crystal & space group & case & method & result & experiment \\
\hline
WMoSe4 & P-6m2 & - & TPSS & theoretical largest spacing between adjacent energy levels near the Fermi level 0.760 eV; theoretical energy gap between occupied and unoccupied states 0.760 eV & Mo0.5W0.5Se2 (monolayer, P63/mmc): optical gap 1.63 eV (monolayer, 12 K, photoluminescence) \\
lanthanum lutetium oxide La$_{3}$LuO$_{6}$ & P3m1 & (11-20) facet, film 7.7 angstroms in thickness & PBE & average nearest-neighbour interatomic distance 2.243 Å; height difference between the highest and lowest nuclei in the film 6.333 Å; minimum atomic pair distance r$_{min}$ 2.086 Å & - \\
Fe-Co-Pt-Ni compound Fe$_{2}$Co$_{2}$PtNi & P4/mmm & - & PBEsol & electronic density of states near the Fermi level (within about 0.2 eV) 0.908 states/eV per atom; spin polarization around the Fermi energy -66.07 %; maximum site-projected spin moment 2.764 Bohr magnetons & - \\
stannite Cu$_{2}$HgSiTe$_{4}$ & I-42m & v$_{Hg}$ (q = 0), 32-atom simulation cell, with respect to the elemental phases & PET-OMAD-S (machine-learned potential) & ΔE$_{f}$ 0.7 eV & - \\
D022 titanium trialuminide & I4/mmm & (100) facet, film 7.6 angstroms in thickness & PET-OMat-S (machine-learned potential) & surface energy γ 1.7 J/m^2 & - \\
cadmium magnesium oxide CdMg$_{3}$O$_{4}$ & P-4m2 & Ga$_{Mg}$ (site 2 of 2), sublattice concentration 1/12 & r2SCAN+D3(BJ) & theoretical largest spacing between adjacent energy levels near the Fermi level 1.982 eV; theoretical energy gap between occupied and unoccupied states 0.000 eV & - \\
Ti-Mo-Al-Ga compound Ti$_{3}$Mo$_{3}$Al$_{11}$Ga & Cm & large pair separation & r2SCAN & minimum distance between the two gallium atoms 4.765 Å & - \\
AlCu & R-3m & (11-20) surface, 4.2 Å film & PBE & workfunction 4.5 eV & - \\
hafnium niobium nitride HfNb$_{5}$N$_{6}$ & P-6m2 & - & r2SCAN & electronic density of states near the Fermi level (within about 0.4 eV) 0.225 states/eV per atom & - \\
LiCuBr2 & Pmn21 & (100) surface, 6.0 Å film & PBE & EA 2.9 eV & - \\
CsCl-type RuTi & - & (110) facet, film 6.5 angstroms in thickness & PBEsol & average nearest-neighbour interatomic distance 2.592 Å; height difference between the highest and lowest nuclei in the film 4.299 Å; minimum atomic pair distance r$_{min}$ 2.550 Å & - \\
barium strontium sulfide Ba$_{3}$SrS$_{6}$ & Imm2 & - & PET-OMat-S+D3(BJ) (machine-learned potential) & θ$_{D}$^el 225.5 K & - \\